- Gd₃K₃O₅NH (space group C2/m): DFT-HSE06 heat of formation -2.25 eV atom⁻¹
- Al₇Si₄As₇ (space group P3m1), neutral missing aluminum atom (VAl), under aluminum-rich conditions: DFT-r2SCAN defect formation energy 3.22 eV
- WHfBaKO₆ (space group F-43m): DFT-r2SCAN mass per unit volume 7.88 g/cm3, energy relative to competing phases 44 meV atom⁻¹, cohesive energy of the solid 6.39 eV atom⁻¹, electronic density of states at the Fermi level N(E_F) 0.22 per eV per atom
- LiBiO₄H₂ (space group C2/c): r2SCAN+D4 bulk elastic modulus 51 GPa
- Sn₂AsTe (space group P2/m): r2SCAN+rVV10 mass per unit volume 6.37 g/cm3, energy relative to competing phases 64 meV atom⁻¹, cohesive energy of the solid 3.25 eV atom⁻¹, electronic density of states at the Fermi level N(E_F) 0.34 per eV per atom
- paramelaconite (Cu₄O₃): DFT-HSE06 calculated band gap E_g 2.50 eV; vs expt.: Cu4O3 (paramelaconite, I41/amd): optical gap = 1.75 eV (298 K, approximate, sputtered film, direct allowed transition assumed, Tauc plot)
- InZnMg₂LiO₅ (space group Cm): a hybrid's calculation of manganese's light (HSE06 ΔSCF on r2SCAN+U's structure, scaled to measurement) Mn²⁺ emission energy 1.71 eV
- Co₆Sc₈KTe₂ (space group P4/mmm): DFT-r2SCAN (remark: the magnetic order is undecided) magnetic moment per atom 0.11 μ_B/atom